FeNaO2 [C2/m], (100) biaxial strain, ε = +2.4%
functional: AM05
magnetization M: 0.0 μB/atom
expt.: unstrained FeNaO2 (R-3m): saturation moment per atom 1.25 μB (in a saturating field, pulsed-field magnetization to 25 T)

Al2Ga6TeSe7 [P3m1], (10-10) biaxial strain, ε = +0.5%
functional: PBE+D3(BJ)
calculated energy band gap: 0.5 eV

AlCrTiC [P-3m1], P3m1 ordering, 17% unlike pairs
functional: r2SCAN
electronic DOS in a window of about ±0.4 eV centered on the Fermi energy: 0.634 states/eV per atom

TiZr2SiO8 [I-4]
functional: rigid-ion Morse (force field)
minimum optical phonon frequency ω_min at the Γ point (imaginary modes negative): 140.0 1/cm

AsSbSe3 [Pnma]
functional: PET-OMat-S+D3(BJ) (machine-learned potential)
minimum optical phonon frequency ω_min at the Γ point (imaginary modes negative): 13.99 1/cm

CuAu-ordered InGaSb2 [P-4m2]
functional: SevenNet-l3i5 (machine-learned potential)
V/N: 33 Å3/atom

Si3Ge3N8 [Pm], (001) biaxial strain, ε = +1.2%
functional: PET-OMat-S (machine-learned potential)
strain energy per atom: 3.784 meV atom⁻¹
average of the two in-plane principal stresses (tension taken as positive): 4.365 GPa

zinc-blende PbS
functional: PET-OMat-S (machine-learned potential)
V/N: 36 Å3/atom
expt.: PbS (Fm-3m): volume 26.06 Å³/atom (250 K, diffraction)

CdMg3O4 [Pm-3m], under biaxial strain of +2% in the (001) plane, other dimensions fixed
functional: HSE06@PBE
calculated energy band gap: 2.4 eV

Sn3InAu [Cc], [001] axis strained by -1.5%, remaining dimensions unchanged
functional: RPBE
electronic DOS in a window of about ±0.2 eV centered on the Fermi energy: 0.388 states/eV per atom

VSe2 [P-3m1]
functional: PBE+D3(BJ)
unit cell dimension a: 3.295 Å
cell length c: 5.986 Å
ρ: 6.163 g/cm³
average distance from each atom to its closest neighbor: 2.469 Å
expt.: a = 3.355, c = 6.134 Å (CdI2 type)

Zn4MgS3Se2 [R3m], (0001) biaxial strain, ε = -2.4%
functional: vdW-DF-cx
direction-averaged hole mass mh (harmonic mean): 0.370 m_e
strain energy per atom: 9.688 meV atom⁻¹
average of the two in-plane principal stresses (tension taken as positive): -3.031 GPa